DFT results

| Compound | Symmetry | Case | Functional | Remark | Result | lab value |
|---|---|---|---|---|---|---|
| YRuZn₂ | I4/mmm | - | PBEsol | without LO-TO splitting | highest phonon wavenumber at q = 0 (without LO–TO splitting) 241 cm⁻¹ | - |
| Ta₂CoRu₅ | I4/mmm | - | r²SCAN+rVV10 | - | mean density of states in a window of roughly ±0.4 eV centred on EF 1.060 states/eV per atom | - |
| IrPt₃ | Pm3̄m | - | PET-OMat-S (machine-learned potential) | - | average volume per atom 15.4 Å³ per atom | - |
| CdHgBi₂As₂ | Pm | - | PET-OMat-S (machine-learned potential) | - | ΔHf 0.07 eV atom⁻¹ | - |
| W₃Ge₄ | I4/mmm | - | SevenNet-0 (machine-learned potential) | - | bulk elastic modulus 161 GPa | - |
| HfTaTi₂N₄ | Pmmm | - | PET-MAD-S 1.6 (machine-learned potential) | - | ΔHf -1.73 eV atom⁻¹ | - |
| Sr2PI | P-3m1 | - | r2SCAN | - | ΔHf -1.65 eV atom⁻¹ | - |
| ScZrN₂ | P4/mmm | under uniaxial strain of -0.5% in the [110] direction | optPBE-vdW | - | mean density of states in a window of roughly ±0.2 eV centred on EF 0.230 states/eV per atom; average Fermi velocity 8.443 10⁵ m/s; E_strained − E_unstrained 0.450 meV atom⁻¹; applied uniaxial stress (σ > 0 for tension) -2.240 GPa | - |
| scheelite-type BaWO₄ | I4₁/a | - | HSE06+BSE | - | ground-state direct-exciton binding energy 2.046 eV; excitation energy of the lowest-lying bright excitonic state 4.549 eV; refractive index at 589 nm including excitonic effects 1.930 | refractive index 1.84 |
| Ag₃Cu₅ | Cmmm | - | SCAN | - | mean density of states in a window of roughly ±0.4 eV centred on EF 0.282 states/eV per atom | - |
| FeB-type TiSi | - | ε_biax = +1.6% in the (100) plane | HSE06 | - | average volume per atom 14.8 Å³ per atom | - |
| Te | Pm3̄m | - | MS-PBEl | - | average volume per atom 31.7 Å³ per atom | Te (P3121): volume 34.00 Å³/atom (diffraction) |
| In2AlGaB2As6 | P1 | on the lattice of In2AlGaB2P6 | r2SCAN | - | average nearest-neighbor distance 2.167 Å; mean first-shell distance ⟨R⟩ for the As site 2.194 Å | - |
| Cd₄SSe₂Te | R3m | - | SevenNet-l3i5 (machine-learned potential) | - | ΔHf -0.42 eV atom⁻¹ | - |
| GeSiCSn | P4̄m2 | - | PBEsol | - | minimum optical phonon frequency ω_min at the Γ point (imaginary modes negative) 41.90 cm⁻¹ | - |
| Rh₂Co₄AlGa₅ | I4/mmm | - | HSE06 | - | mean density of states in a window of roughly ±0.4 eV centred on EF 0.292 states/eV per atom; spin polarisation of the electronic states near the Fermi level -30.21 %; largest atomic spin magnetic moment 1.373 Bohr magnetons | - |
| BeZnGe₂N₄ | I4̄ | P = 1.5 GPa | r2SCAN | - | average volume per atom 10.2 Å³ per atom | - |
| Mo₄VRu | P4/mmm | - | SevenNet-0 (machine-learned potential) | - | C44 19.10 GPa; polycrystalline Poisson's ratio ν (Hill average) 0.450; longitudinal acoustic velocity (polycrystalline average) 5.389 km/s; aggregate shear-wave velocity VS 1.621 km/s; ΘD (elastic) 222.1 K | - |
| MnPbAl2 | I4/mmm | - | r2SCAN | doubtful | minimum optical phonon frequency ω_min at the Γ point (imaginary modes negative) 43.19 cm⁻¹ | - |
| SnSiSSe₃ | P3m1 | - | HSE06+D3(BJ) | - | calculated Eg (direct) 1.754 eV | - |
| CdInSbSe | R3m | - | PBEsol | - | C44 15.64 GPa; polycrystalline Poisson's ratio ν (Hill average) 0.325; longitudinal acoustic velocity (polycrystalline average) 3.515 km/s; aggregate shear-wave velocity VS 1.789 km/s; ΘD (elastic) 188.8 K | - |
| NbZn₂Al₃ | P4/mmm | - | r²SCAN+SOC | - | ΔHf -0.08 eV atom⁻¹ | - |
| TiTa2W3 | Amm2 | - | TM | - | mean density of states in a window of roughly ±0.2 eV centred on EF 0.927 states/eV per atom | - |
| SiGeN₂O | P1 | ε_biax = +1.5% in the (001) plane | GLLB-SC | - | calculated band gap Eg 5.62 eV | - |
| Co3Ga2Ge | Cmmm | +3.6% shear strain between [100] and [001] | LDA | - | mean density of states in a window of roughly ±0.2 eV centred on EF 0.675 states/eV per atom; spin polarisation of the electronic states near the Fermi level 21.14 %; largest atomic spin magnetic moment 0.400 Bohr magnetons | - |
| Hg₂Cd₂Se₃Te | Pm | (100) in-plane biaxial strain of +1.5%, no out-of-plane cell relaxation | HSE06 | - | calculated band gap Eg 0.28 eV | - |
| kesterite Cu₂ZnSnSe₄ | - | P = 3 GPa | GW (G0W0 from r²SCAN) | - | calculated band gap Eg 0.37 eV | Cu2ZnSnSe4 (tetragonal (kesterite or stannite), I-4) at ambient pressure: band gap 0.95 eV (300 K, spectroscopic ellipsometry) |
| SbInS₃ | R3c | - | PBEsol | doubtful | direction-averaged optical dielectric constant 11.74; n∞ (orientational average) 3.426 | - |
| Ti3ZnC | P63/mmc | - | PBEsol | without LO-TO splitting | highest phonon wavenumber at q = 0 (without LO–TO splitting) 752 cm⁻¹ | - |
| Ta₂AsP | R3m | - | MACE-MPA-0 (machine-learned potential) | - | bulk elastic modulus 184 GPa | - |
| Ba₃SSe₂ | P3̄m1 | - | PET-MAD-S 1.6 (machine-learned potential) | - | average volume per atom 35.3 Å³ per atom | - |
| Pb₃HgSTe₃ | Amm2 | - | PBEsol | doubtful | conduction-band effective mass 0.21 m_0 | - |